First-principles data

At the vdW-DF2 level, Al₂CuPt (I4/mmm) shows a near-Fermi-level density of states (DOS, window half-width ≈ 0.2 eV) of 0.237 states/eV per atom and an average band velocity magnitude at EF of 10.81 10⁵ m/s.
At the DFT-HSE06 level, chalcopyrite GaCuS₂ (I4̄2d) (-0.75% biaxial strain in the (001) plane) shows a theoretical min. direct gap of 2.175 eV, a ΔE vs. the undeformed cell of 0.645 meV per atom and an average in-plane stress (tensile positive) of -0.739 GPa. When unstrained GaCuS2 (chalcopyrite, I-42d) is measured, the band gap is 2.38 eV (298 K).
At the PET-OMAD-S (machine-learned potential) level, Au₂SrBaP₂ (P3̄m1) shows a Hill shear modulus of 39.83 GPa, an E_VRH of 99.58 GPa, a C11 of 144.1 GPa, a C12 of 46.38 GPa, a C13 of 34.91 GPa and a C33 of 93.30 GPa.
According to rMS-RPBEl, IrLaCa (I4mm) (on the lattice of CaLaNi) (remark: doubtful) has a near-Fermi-level density of states (DOS, window half-width ≈ 0.2 eV) of 0.637 states/eV per atom and an average band velocity magnitude at EF of 2.299 10⁵ m/s.
At the DFT-HSE06 level, LiCuH (P4/mmm) shows a theoretical E_gap of 0.00 eV.
According to DFT-PBEsol, ScRhCu2 (I4/mmm) has a bulk modulus B of 154 GPa.
According to PET-OMAD-S (machine-learned potential), wurtzite-stannite HgCu₂GeS₄ (Pmn2₁) has a max. Γ phonon freq. (computed cell) of 376.5 cm⁻¹.
At the MACE-MPA-0 (machine-learned potential) level, Ni₂NbSi₃ (Cm) shows an average volume per atom of 14.3 Å³ per atom.
According to DFT-r2SCAN, GaCuC₄N₄ (P4̄3m) (-0.75% uniaxial strain along [111]) has a static k value of 3.3.
According to DFT-r2SCAN, GaZnAu₂In (P3m1) has a ΔHf of -0.19 eV atom⁻¹.
At the DFT-PBEsol level, CaRhGa (P4/nmm) shows a C33 of 75.91 GPa, a C44 of 27.02 GPa, a ν (Hill average) of 0.252, a polycrystalline longitudinal sound velocity of 4.234 km/s, a polycrystalline transverse sound velocity of 2.438 km/s and a θD from elastic constants of 294.1 K.
At the HSE12s level, cubic Mg₂Si shows a theoretical min. direct gap of 2.552 eV. When it is measured, the smallest direct gap is 2.17 eV (roughly, at 77 K, by reflectivity).
According to PET-OMat-S (machine-learned potential), AlBP₂ (R3m) (+1% uniaxial strain along [0001]) has a softest optical mode frequency at q = 0 (negative if unstable) of 154.2 cm⁻¹, a mean phonon thermal conductivity κph at a temperature of 300 K of 60.74 W/m-K, a κL perpendicular to c at room temperature of 57.70 W/m-K, a c-axis lattice thermal conductivity at room temperature of 66.82 W/m-K and an average κL at room temperature (isotopically pure) of 61.51 W/m-K.
At the MACE-MPA-0 (machine-learned potential) level, GaZn₂Cu₄Mg (P4/mmm) shows a ΔHf of -0.10 eV atom⁻¹.
According to DFT-HSE06, InBiO4 (P2/c) has a theoretical E_gap of 1.12 eV.
At the DFT-r2SCAN level, SnKH (Ama2) (-2% biaxial strain in the (001) plane) shows a ΔE vs. the undeformed cell of 2.710 meV per atom and an average in-plane stress (tensile positive) of -0.792 GPa.